DFT results

K3Hg8In3 (space group Immm), (013) slab by r2SCAN+rVV10 => E_vac − E_F 3.09 eV
Ni4P8N (space group P1), NSP calculation by DFT (r2SCAN) => mass per unit volume 4.75 g/cc, energy of cohesion 4.13 eV atom⁻¹, total density of states (TDOS) at E_F 0.252 per eV per atom
HfZr4C4 (space group P-1) by DFT (r2SCAN) => net magnetization 0.00 μB/atom
Mg4CdS5 (space group P3m1) by DD-RSH-CAM with spin-orbit coupling => calculated E_gap 4.21 eV
CuAlSeS (space group Cc), (110) slab by DFT (r2SCAN) => E_surf 0.52 J/m^2
vasilite (Pd16S7), (111) slab by the study of adsorption in HSE06 (starting from r2SCAN's structures) => energy of hydrogen adsorption with the Heyd–Scuseria–Ernzerhof (HSE06) functional -0.54 eV
ScAuGe (space group P63mc) by DFT-PBEsol => E_f -0.80 eV atom⁻¹
zinc nitride (space group Ia-3) by r2SCANh => calculated E_gap 0.77 eV [lab value: Zn3N2 (Ia-3): band gap = 0.99 eV (film, optical gaps extrapolated to remove the Moss-Burstein shift)]
praseodymium orthovanadate (space group I41/amd) by r2SCAN+rVV10 => mass per unit volume 4.82 g/cc, decomposition energy (negative if stable) -233 meV per atom [lab value: density = 4820 kg/m³, or 4.82 g/cm³]
Sr2NiIrO6 (space group I4/m) by DFT (r2SCAN) => reaction energy for O2 evolution 3.22 eV per molecule, weight fraction released as O2 in the first step 2.5 %
Nd5Ni2Bi (space group I4/mcm), (112) slab by DFT (r2SCAN) => E_surf 0.85 J/m^2
barium manganese fluoride (space group Cmc21) by r2SCAN+U => calculated smallest valence-to-conduction band separation at the same k-point 4.18 eV, calculated E_g (with SOC) 4.17 eV
NpTi2O6 (space group C2/m), (20-1) slab by DFT (r2SCAN) (remark: on (20−1), C next to Ti, H to O and Ti) => E_a(CH4(g) dissociative adsorption, r2SCAN) 1.237 eV, dissociation barrier of adsorbed CH4 (r2SCAN) 1.34 eV, E_TS(CH4 dissociation, r²SCAN) 1.24 eV
Y16Mo15O48Se (space group P-1) by r2SCAN+U => highest magnetic moment on any atom 1.69 μ_B, magnetic polarization J 0.02 T, ferromagnetic stabilization energy relative to the lowest competing magnetic order -48 meV per magnetic atom
full-Heusler Fe2TaGa by DFT (r2SCAN) => shear elastic modulus 99 GPa, elastic modulus 246 GPa
wolframite nickel tungstate by r2SCAN+U => E_f -1.94 eV atom⁻¹ [lab value: formation enthalpy = -1128.8 kJ/mol (monoclinic, 298 K)]
GaAsSe3 (space group Cmc21) by rev-vdW-DF2 => mass per unit volume 5.11 g/cc
ZnAlSbTe (space group R3m) by hybrid DFT (HSE06) => calculated smallest valence-to-conduction band separation at the same k-point 2.00 eV, calculated E_g (with SOC) 1.75 eV, mass per unit volume 4.86 g/cc, decomposition energy (negative if stable) 11 meV per atom
molybdenum borosilicide (T2) by DFT (r2SCAN) => mean atomic volume 12.6 A^3/atom [lab value: volume = 12.47 Å³/atom (diffraction)]
Ti3Co2 (space group P4/mmm), (110) slab by DFT (r2SCAN) => E_vac − E_F 4.16 eV
strontium zirconate (space group P63/mmc) by DFT (r2SCAN) => mean atomic volume 14.8 A^3/atom [lab value: SrZrO3 (Pnma): volume = 13.79 Å³/atom (diffraction)]
HfCuGe (space group I4/mmm) by DFT-PBEsol => mass per unit volume 11.16 g/cc, decomposition energy (negative if stable) -50 meV per atom, total density of states (TDOS) at E_F 0.26 per eV per atom
YCu5 (space group F-43m) by DFT (r2SCAN) => E_f -0.17 eV atom⁻¹
Nd2CuO4-type La2PdO4, (103) slab by DFT (r2SCAN) (remark: on (103), with the saddle 0.25 eV below the gas) => E_a(H2(g) dissociative adsorption, r2SCAN) 0 eV